At the DFT (LDA) level, fluorite CdF$_{2}$ in #225 shows a volume of 12 Å³/atom. When CdF2 (Fm-3m) is measured, the volume is 13.03 Å³/atom (diffraction).
At the SevenNet-0 (machine-learned potential) level, Cu in Fm-3m (-1.5% biaxial strain in the (001) plane) shows a volume of 12 Å³/atom. Experiment gives unstrained Cu (Fm-3m) a volume of 11.49 Å³/atom (180 K, diffraction).